Simulation summary

Ti2NbSb (Ama2) was studied in DFT-LDA, where its density of electronic states g(E) within roughly 0.2 eV on either side of the Fermi level equals 1.469 states/eV per atom. Within MGGAC, Fe2CoNiB4 (No. 38) (under biaxial strain of +1% in the (010) plane) is found to have a net magnetic moment μ of 0.45 μB/atom. Within PBE0, CdZnSSe (No. 25) is found to have a computed VBM–CBM gap of 2.68 eV. Experiment gives Cd0.5Zn0.5S0.5Se0.5 (wurtzite, P63mc) a band gap of 2.45 eV (film, 300 K, optical transmission). LiCaFeO3 (No. 5) was studied in HSE (remark: doubtful), where its average electron effective mass equals 2.30 mₑ. Au6NiBi (No. 123) was studied in r²SCAN, where its mean atomic volume equals 18.2 Å³ per atom. PbZnSSe (No. 160) (1 GPa) was studied in r²SCAN+rVV10, where its ΔV/V equals -2.338 %. Within r²SCAN, MoCr2C (No. 63) is found to have a density of electronic states g(E) within roughly 0.2 eV on either side of the Fermi level of 0.701 states/eV per atom. Within GGA-PBEsol, PdCd (No. 221) is found to have a mean atomic volume of 16.5 Å³ per atom. Experimentally, PdCd (P4/mmm) has a volume of 16.64 Å³/atom (diffraction). Within r²SCAN+rVV10, Ru2O2I3Br (No. 5) (remark: doubtful) is found to have a density of electronic states g(E) within roughly 0.2 eV on either side of the Fermi level of 0.473 states/eV per atom. Within PBEsol+DMFT, Co2NiGe3 (No. 123) is found to have a largest local d moment surviving at long times in the paramagnet of 0.313 μB, a largest equal-time local magnetic moment of any d shell of 1.373 μB and a QP mass enhancement of 1.470. Within DFT-LDA, MgTiFe4 (No. 216) (uniaxial strain ∥ [111]: +0.5%) is found to have a mean atomic volume of 11.9 Å³ per atom. thortveitite (Sc2Si2O7) (C2/m) (at 7.5 GPa) was studied in rigid-ion Morse (force field), where its mean atomic volume equals 11.2 Å³ per atom. In the lab, Sc2Si2O7 (C2/m) at ambient pressure shows a volume of 11.47 Å³/atom (diffraction). Within r²SCAN, BaSnZrTiO6 (No. 99) is found to have an a of 3.982 Å, a unit cell dimension c of 8.845 Å, a mass density of 5.816 g/cc, a mean NN distance of 2.079 Å, a shortest Ti nearest-neighbour distance of 1.774 Å and a maximum distance from Ti to its first-shell neighbors of 2.158 Å. Within HSE06+D3, C8H9NOS (P-1) (at 4.5 GPa) (remark: doubtful) is found to have an average electron effective mass of 2.54 mₑ. Within GGA-PBEsol, Ac2O3 (P-3m1) (-1% biaxial strain in the (0001) plane) is found to have a harmonic average of the effective mass of holes over crystal directions of 1.171 mₑ, an E_strain of 2.547 meV atom⁻¹ and an average in-plane stress (tensile positive) of -2.228 GPa. Y2ScGaN4 (No. 119) was studied in PET-MAD-S 1.6 (machine-learned potential), where its mean atomic volume equals 12.8 Å³ per atom. Within LAK, Ni2SnSb (No. 187) (under biaxial strain of +1.5% in the (11-20) plane) is found to have a density of electronic states g(E) within roughly 0.2 eV on either side of the Fermi level of 0.520 states/eV per atom, an avg. Fermi velocity vF of 6.240 10⁵ m/s, an E_strain of 4.452 meV atom⁻¹ and an average in-plane stress (tensile positive) of 2.325 GPa. BeHg4Se3S2 (No. 44) was studied in PET-OMat-S (machine-learned potential), where its lowest optical-branch frequency at the BZ center (negative for an imaginary mode) equals 14.23 1/cm. CuSc4MnSe8 (No. 160) was studied in PET-OMat-S (machine-learned potential), where its formation energy per atom equals -1.25 eV/atom. HfGe3 (No. 63) was studied in GGA-PBEsol, where its density of electronic states g(E) within roughly 0.2 eV on either side of the Fermi level equals 0.279 states/eV per atom. Zr3MoC4 (No. 139) was studied in MS1, where its density of electronic states g(E) within roughly 0.2 eV on either side of the Fermi level equals 0.347 states/eV per atom. Fr2CuCl5 (No. 123) was studied in mBEEF, where its mean atomic volume equals 36.1 Å³ per atom. Li2TeI6 (No. 148) was studied in HSE06+D3, where its mean atomic volume equals 35.8 Å³ per atom. SiPb (I-4m2) was studied in r²SCAN, where its mean atomic volume equals 24.2 Å³ per atom. Ta2WSi3C6 (P3m1) was studied in PET-OMat-S (machine-learned potential), where its stiffness matrix element C44 equals 59.89 GPa, its Poisson's ratio from the Hill-averaged bulk and shear moduli equals 0.301, its polycrystalline longitudinal sound velocity equals 6.404 km s⁻¹, its aggregate shear-wave velocity VS equals 3.416 km s⁻¹ and its θD from elastic constants equals 494.3 K. CsCaBiBr6 (No. 163) was studied in HSE, where its formation energy per atom equals -1.62 eV/atom. Within HSE, FeIr3 (P63/mmc) (remark: not the ground state; doubtful) is found to have a mean atomic volume of 13.8 Å³ per atom. Within HISS, Sc3Ni2Cu (No. 164) is found to have a density of electronic states g(E) within roughly 0.4 eV on either side of the Fermi level of 0.505 states/eV per atom. aluminate sodalite Sr4Al6O12S was studied in SevenNet-l3i5 (machine-learned potential), where its polycrystalline longitudinal sound velocity equals 6.528 km s⁻¹, its aggregate shear-wave velocity VS equals 3.255 km s⁻¹ and its θD from elastic constants equals 416.8 K. TiV2W (No. 71) (under biaxial strain of -1% in the (100) plane) was studied in vdW-DF3-opt2, where its density of electronic states g(E) within roughly 0.2 eV on either side of the Fermi level equals 1.384 states/eV per atom and its avg. Fermi velocity vF equals 3.092 10⁵ m/s. Within HSE, HgTa2O6 (No. 136) is found to have a computed VBM–CBM gap of 3.94 eV. Ta3NbRu2 (No. 2) was studied in HSE (remark: doubtful: it includes the strain energy of another functional's geometry), where its formation energy per atom equals -0.40 eV/atom.